We ran r²SCAN+rVV10 on a rutile cell of 8 TiO2 formula units in which 2 Y and 1 Mo occupy Ti sites (zero-stress geometry, most favorable configuration found, SG Imm2, directions from the ideal rutile cell, a ≤ b) (remark: not checked against measurements) and found that its lattice constant a is 4.753 Å, its lattice constant b is 4.753 Å, its lattice constant c is 3.175 Å, its volume per formula unit is 35.74 Å³ and its largest deviation of a cell angle from 90° is 4.9 degrees.

We ran r²SCAN+rVV10 on a rutile cell of 8 TiO2 formula units in which 1 Mg and 2 Sb occupy Ti sites (zero-stress geometry, most favorable configuration found, SG Imm2, directions from the ideal rutile cell, a ≤ b) (remark: not checked against measurements) and found that its lattice constant a is 4.614 Å, its lattice constant b is 4.614 Å, its lattice constant c is 3.019 Å, its volume per formula unit is 32.14 Å³ and its largest deviation of a cell angle from 90° is 0.4 degrees.

When perovskite BaSnO3 ((111) film at 0% biaxial strain, space group Pm-3m, pseudocubic axes a ≤ b ≤ c) is calculated with r²SCAN+rVV10 (remark: not checked against measurements), the lattice constant a is 4.121 Å, the lattice constant b is 4.121 Å, the lattice constant c is 4.121 Å, the volume per formula unit is 69.98 Å³ and the mean bond angle at the anions that join octahedra is 180.0 degrees.

When planar-constrained hexagonal h-AlN with 33.3% of the cations replaced by Lu (epitaxially strained to the (0001) plane of the wurtzite phase at -2% biaxial strain, single Al32Lu16N48 SQS) is calculated with r²SCAN+rVV10 (remark: not checked against measurements), the lattice constant a is 3.245 Å and the lattice constant c is 4.893 Å.

We ran r²SCAN+rVV10 on a perovskite SrTiO3/SrZrO3 (110) superlattice ((m, n) = (1, 1) cation planes, stress σ = 0, SG P21, apc ≤ bpc) (remark: not checked against measurements) and found that its lattice constant a is 3.987 Å, its lattice constant b is 3.991 Å, its lattice constant c is 4.070 Å, its volume per formula unit is 64.76 Å³, its mean bond angle at the anions that join octahedra is 161.7 degrees and its largest deviation of a cell angle from 90° is 0.1 degrees.

We ran r2SCAN on planar-constrained hexagonal h-GaN with 50% of the cations replaced by Er (stress-free, Ga24Er24N48 SQS supercell, one configuration) (remark: not checked against measurements) and found that its lattice constant a is 3.650 Å and its lattice constant c is 4.818 Å.

When rock salt-type GaN:Dy (16.7% of cations) (stress-free, Ga40Dy8N48 SQS supercell, one configuration) is calculated with LDA (remark: not checked against measurements), the lattice constant a is 4.390 Å.

In the lab, LuPd (Pm-3m) shows a = 3.422 Å (diffraction). We ran r2SCAN on B2 LuPd and found that its lattice constant a is 3.416 Å.

As measured, RhIn (Pm-3m) has a = 3.2 Å (CsCl type (B2)). When CsCl-type RhIn (space group Pm-3m) is calculated with r2SCAN (remark: the lattice has imaginary phonons at 295 K in one or more functionals), the lattice constant a is 3.205 Å.

We ran LDA on perovskite SrHfO3 with 1 Mg and 2 Nb both substituting for Hf per 8 formula units (lowest-energy configuration found, zero stress, space group P-1, pseudocubic axes with a ≤ b ≤ c) (remark: not checked against measurements) and found that its lattice constant a is 4.001 Å, its lattice constant b is 4.001 Å, its lattice constant c is 4.010 Å, its volume per formula unit is 64.20 Å³, its mean bond angle at the anions that join octahedra is 157.7 degrees and its largest deviation of a cell angle from 90° is 0.3 degrees.

When trigonal LiZrSe2 (space group P-3m1) is calculated with r2SCAN (remark: the lattice has imaginary phonons at 295 K in one or more functionals), the lattice constant a is 3.744 Å and the lattice constant c is 6.667 Å.

We ran r²SCAN+rVV10 on wurtzite Al0.67Sc0.33N with 33.3% Ga on the cation sublattice (stress-free, Sc16Al16Ga16N48 SQS supercell, one configuration) and found that its lattice constant a is 3.278 Å and its lattice constant c is 5.102 Å.

When wurtzite AlN with 8.33% Zn and 8.33% Hf on the cation sublattice ((0001) film, biaxial strain ε = 0%, one quasi-random cation arrangement in an Al40Zn4Hf4N48 cell) is calculated with PBEsol (remark: not checked against measurements), the lattice constant a is 3.169 Å and the lattice constant c is 5.011 Å.

When polar orthorhombic (Pca21) HfO2 with Ca on 3.12% of the cation sites and compensating vacancies on 1.56% of the O sites ((111) film, biaxial strain ε = +1%, one quasi-random cation arrangement in a Hf31CaO63 cell) is calculated with r2SCAN (remark: not checked against measurements), the lattice constant a is 5.274 Å, the lattice constant b is 5.056 Å and the lattice constant c is 5.094 Å.

When Zn-Ti codoped zincblende AlN with 8.33% and 8.33% of the cations replaced, respectively (stress-free, Al40Zn4Ti4N48 SQS supercell, one configuration) is calculated with LDA (remark: not checked against measurements), the lattice constant a is 4.373 Å.

We ran PBEsol on (Al, F) co-doped rutile TiO2 with 1 Al replacing Ti and 1 F replacing O in 8 formula units (fully strained (110) epilayer on MoO2, lowest-energy configuration sampled, SG P1, axes as in ideal rutile, a ≤ b) (remark: not checked against measurements) and found that its lattice constant a is 4.741 Å, its lattice constant b is 4.746 Å, its lattice constant c is 2.773 Å, its volume per formula unit is 31.19 Å³ and its largest deviation of a cell angle from 90° is 1.5 degrees.

We ran PBEsol on Ruddlesden-Popper Sr4Ti3O10 with 4 Ca for Sr in 2 formula units (lowest arrangement found, stress-free, space group Aea2, the ideal Ruddlesden-Popper cell's axes a ≤ b) (remark: not checked against measurements; the Ruddlesden-Popper cell can't hold tilts that may lower it) and found that its lattice constant a is 3.884 Å, its lattice constant b is 3.884 Å, its lattice constant c is 27.016 Å, its volume per formula unit is 203.75 Å³, its mean bond angle at the anions that join octahedra is 167.1 degrees and its largest deviation of a cell angle from 90° is 0.3 degrees.

We ran PBEsol on wurtzite AlN with 16.7% Zn and 16.7% Hf on the cation sublattice ((0001) film, biaxial strain ε = -2%, one quasi-random cation arrangement in an Al32Zn8Hf8N48 cell) (remark: not checked against measurements) and found that its lattice constant a is 3.154 Å and its lattice constant c is 5.150 Å.

Experimentally, ScSi (Cmcm) has a = 3.988, b = 9.882, c = 3.659 Å (powder, experimental cell quoted from ICSD 42946, on the paper's own axes). When CrB-type ScSi (space group Cmcm) (lattice parameters ordered b > a > c) is calculated with RPBE, the lattice constant a is 4.029 Å, the lattice constant b is 9.987 Å and the lattice constant c is 3.694 Å.

When polar orthorhombic (Pca21) ZrO2 ((001) film at +3% biaxial strain) is calculated with PBEsol (remark: not checked against measurements), the lattice constant a is 5.415 Å, the lattice constant b is 5.202 Å and the lattice constant c is 4.985 Å.

When polar orthorhombic ZrO2 whose cation sites are 12.5% Al and 6.25% Ge, with 3.12% of the O sites vacant to compensate (stress-free, Zr26Al4Ge2O62 SQS supercell, one configuration) is calculated with HSE06 (remark: not checked against measurements; the polar phase is strongly distorted), the lattice constant a is 5.306 Å, the lattice constant b is 5.005 Å and the lattice constant c is 5.063 Å.

When zinc blende AlN with Ga on 8.33% of the cation sites (stress-free, one quasi-random Al44Ga4N48 cell) is calculated with r2SCAN, the lattice constant a is 4.381 Å.

As measured, BiPtSe (P213) has a = 6.42 Å. We ran r2SCAN on cubic BiPtSe (space group P213) and found that its lattice constant a is 6.505 Å.

When zb-GaN:La with La on 8.33% of cation sites (stress-free, Ga44La4N48 SQS supercell, one configuration) is calculated with PBEsol (remark: not checked against measurements), the lattice constant a is 4.581 Å.

When wurtzite Al0.75Sc0.25N with Zn on 8.33% of the cation sites and Hf on 8.33% of the cation sites (stress-free, one quasi-random Al28Sc12Hf4Zn4N48 cell) is calculated with HSE06 (remark: not checked against measurements), the lattice constant a is 3.288 Å and the lattice constant c is 5.015 Å.

When perovskite SrHfO3 with 1 Ga and 1 Nb both substituting for Hf per 8 formula units (lowest-energy configuration found, zero stress, space group P-1, pseudocubic axes with a ≤ b ≤ c) is calculated with PBEsol (remark: not checked against measurements), the lattice constant a is 4.036 Å, the lattice constant b is 4.039 Å, the lattice constant c is 4.046 Å, the volume per formula unit is 65.95 Å³, the mean bond angle at the anions that join octahedra is 158.8 degrees and the largest deviation of a cell angle from 90° is 0.2 degrees.

We ran r²SCAN+rVV10 on polar orthorhombic (Pca21) ZrO2 with Mo on 6.25% of the cation sites and compensating vacancies on 3.12% of the cation sites (stress-free, one quasi-random Zr29Mo2O64 cell) (remark: not checked against measurements) and found that its lattice constant a is 5.281 Å, its lattice constant b is 5.038 Å and its lattice constant c is 5.069 Å.

We ran r2SCAN on tetragonal ZrTi2Ga4 (space group I4/mmm) and found that its lattice constant a is 6.524 Å and its lattice constant c is 5.440 Å.

We ran PBEsol on Sr-site-substituted SrTiO3 in the perovskite structure (4 Ba per 8 f.u.) (one quasi-random cell, (001) film at +3% biaxial strain, space group Ama2, pseudocubic axes a ≤ b) (remark: not checked against measurements; for one orientation of the dopants) and found that its lattice constant a is 4.059 Å, its lattice constant b is 4.059 Å, its lattice constant c is 3.851 Å, its volume per formula unit is 63.45 Å³ and its mean bond angle at the anions that join octahedra is 169.8 degrees.

When wurtzite GaN with 8.33% Nd on the cation sublattice (stress-free, Ga44Nd4N48 SQS supercell, one configuration) is calculated with PBEsol (remark: not checked against measurements), the lattice constant a is 3.247 Å and the lattice constant c is 5.241 Å.

We ran PBEsol on wurtzite ZnO with 58.3% Mg on the cation sublattice (stress-free, Mg28Zn20O48 SQS supercell, one configuration) (remark: not checked against measurements) and found that its lattice constant a is 3.260 Å and its lattice constant c is 5.140 Å.

We ran r²SCAN+rVV10 on perovskite SrZrO3 ((001) film at -2% biaxial strain, space group P21/m, pseudocubic axes a ≤ b) (remark: not checked against measurements) and found that its lattice constant a is 4.018 Å, its lattice constant b is 4.018 Å, its lattice constant c is 4.165 Å, its volume per formula unit is 67.25 Å³, its mean bond angle at the anions that join octahedra is 154.8 degrees and its largest deviation of a cell angle from 90° is 0.2 degrees.